Calculated properties

formula & symmetry & system & measured & theory & remark & result \\
\hline
tetragonal AgKO & I4/mmm, no. 139 & - & - & PBE+D3(BJ) & - & direction-averaged hole mass m_h (harmonic mean) 2.915 m₀ \\
hexagonal tin dioxide (SnO2) & P63mc, no. 186 & +4.5% biaxial strain in the (0001) plane & unstrained SnO2 (P42/mnm): volume = 11.91 Å³/atom (diffraction) & LDA & - & average volume per atom 12 A^3/atom \\
W2MoO9 & P4/mmm & - & - & LDA & doubtful & D(E) averaged from about 0.4 eV below to about 0.4 eV above E_F 0.123 states/eV per atom \\
anatase (titanium dioxide) & - & +2% uniaxial strain along [001] & unstrained TiO2 (anatase, I41/amd): highest zone-centre phonon = 639 cm⁻¹ (powder, Raman) & PBE & without LO-TO splitting & highest phonon wavenumber at q = 0 (without LO–TO splitting) 610 cm^-1 \\
tetragonal CaO2STi & P4/mmm, no. 123 & - & - & WC & - & computed direct band gap 1.241 eV \\
SnSe & - & sheet, +1% biaxial strain in its plane & - & r²SCAN & doubtful: it relaxed to a cell whose proportions differ from the given one's by over 8% & ΔE vs. the undeformed cell 1.259 meV/atom; average in-plane stress σ_2D (+ tensile, − compressive) 0.414 N/m \\
orthorhombic hafnia (HfO2) & Pca21, no. 29 & - & HfO2 (phase not stated): formation enthalpy = -266 kcal/mol (298 K) & LAK & doubtful: it includes the strain energy of another functional's geometry & formation energy per atom -3.9 eV atom⁻¹ \\
Ga6TeS2Se3 & P321 & - & - & HSE06@PBE & - & computed band-gap energy 1.8 eV \\
trigonal CuS2Sc & P3m1, no. 156 & - & volume = 18.40 Å³/atom (diffraction) & PBE+U & - & average volume per atom 19 A^3/atom \\
rhombohedral BaHf3O6 & R32, no. 155 & - & - & RPBE & doubtful: it includes the strain energy of another functional's geometry & formation energy per atom -2.7 eV atom⁻¹ \\
trigonal ordered In0.25Ga0.75Se & P3m1, no. 156 & - & - & r²SCAN+D3(BJ) & - & formation energy per atom -0.7 eV atom⁻¹ \\
Sb2Te3 & - & sheet & - & PBE+D3(BJ) & - & ionization potential 4.8 eV \\
monoclinic LaO3Sb & P21/m, no. 11 & - & - & RPBE & doubtful & direction-averaged hole mass m_h (harmonic mean) 1.903 m₀ \\
cubic Al3Ni4Sn & Im-3m, no. 229 & - & - & PBEsol & - & Hill-averaged Poisson ratio 0.322; polycrystalline longitudinal elastic wave velocity v_l 5.998 km/s; polycrystalline transverse sound velocity 3.075 km/s; Debye temperature from elastic wave velocities 440.2 K \\
monoclinic HfPtS4 & P2/m, no. 10 & -3.6% biaxial strain in the (100) plane & - & GW (G₀W₀@PBE) & - & computed band-gap energy 1.2 eV \\
Ru3Co2Al5 & C2/m & - & - & PBE & - & calculated density 7.187 g/cm3; average distance from each atom to its closest neighbor 2.523 angstrom; a-axis lattice constant 12.56 angstrom; unit-cell parameter b 4.163 angstrom; c 5.115 angstrom; ∠(a, c) of the conventional cell 106.1 ° \\
Li8O3S & P-42m & - & - & PBE & - & direction-averaged hole mass m_h (harmonic mean) 1.641 m₀ \\
cubic CoFePd2 & Fm-3m, no. 225 & - & - & r²SCAN & - & D(E) averaged from about 0.2 eV below to about 0.2 eV above E_F 1.626 states/eV per atom; average Fermi velocity 2.102 10⁵ m/s; spin polarisation near the Fermi level -89.51 %; highest spin moment of any atom 3.314 Bohr magnetons \\
CoN & F-43m & - & a = 4.28 Å (powder, X-ray diffraction) & PBE & - & a-axis lattice constant 4.248 angstrom; calculated density 6.321 g/cm3; average distance from each atom to its closest neighbor 1.839 angstrom; shortest Co nearest-neighbour distance 1.839 angstrom; longest Co–neighbour distance in the first coordination sphere 1.839 angstrom \\
B1 lead(II) sulfide & - & -0.5% biaxial strain in the (001) plane & unstrained PbS (Fm-3m): highest zone-centre phonon = 65.04 cm⁻¹ (300 K, zone-centre TO phonon) & PET-OMat-S (machine-learned potential) & without LO-TO splitting & highest phonon wavenumber at q = 0 (without LO–TO splitting) 53 cm^-1 \\
cubic silicon (Si) & Pm-3m, no. 221 & - & Si (cubic, Fd-3m): band gap = 1.12 eV (298 K) & WC & - & computed band-gap energy 0.0 eV \\
tetragonal BST50 (BaSrTi2O6) & P4mm, no. 99 & - & - & WC & - & average volume per atom 12 A^3/atom \\
trigonal Mg2O3Zn & P-3m1, no. 164 & +1.6% uniaxial strain along [0001], other dimensions held & - & rigid-ion Morse (force field) & - & ΔE vs. the undeformed cell 2.381 meV/atom; σ (uniaxial, tension positive) 5.054 GPa \\
orthorhombic B2CoTm2 & Pnma, no. 62 & - & - & PBE & - & a-axis lattice constant 6.227 angstrom; unit-cell parameter b 5.073 angstrom; c 10.21 angstrom \\
orthorhombic indium(III) oxide (In2O3) & Pbca, no. 61 & +1.5% shear strain between [100] and [001] & unstrained In2O3 (cubic, Ia-3): electron mass = 0.3 m_e & r²SCAN & - & CBM effective mass 0.18 m₀ \\
AuCuO4Br2 & - & sheet & - & LDA+U & - & computed band-gap energy 0.7 eV \\
Hf4CN3 & R-3m & +1% uniaxial strain along [0001] & - & PBEsol & - & a-axis lattice constant 3.191 angstrom; c 31.60 angstrom; calculated density 13.73 g/cm3; average distance from each atom to its closest neighbor 2.253 angstrom; shortest N nearest-neighbour distance 2.251 angstrom; longest N–neighbour distance in the first coordination sphere 2.300 angstrom \\
monoclinic CN4Ti5 & C2/m, no. 12 & +1.5% shear strain between [001] and [010] & - & LDA & - & D(E) averaged from about 0.2 eV below to about 0.2 eV above E_F 0.334 states/eV per atom; ΔE vs. the undeformed cell 1.563 meV/atom; shear component of the stress tensor 3.645 GPa \\
monoclinic ordered PtSi0.25Ge0.75 & Pm, no. 6 & +2% biaxial strain in the (100) plane & - & PBEsol & - & average volume per atom 16 A^3/atom \\
orthorhombic ordered MnSe0.5Te0.5 & C222, no. 21 & - & MnSe0.5Te0.5 (alloy, P63mc): band gap = 2.7 eV (film, UV-visible optical transmission) & HSE06 & - & computed band-gap energy 2.4 eV \\
quartz-type gallium phosphate & - & - & - & PBEsol & doubtful: the differences between the cells may be largely numerical noise or rounding & CBM effective mass 0.54 m₀ \\
hexagonal germanium selenide (GeSe) & P63/mmc, no. 194 & - & GeSe (Pnma): formation enthalpy = -0.26066 eV/atom (298.15 K) & vdW-DF-cx & - & formation energy per atom -0.2 eV atom⁻¹ \\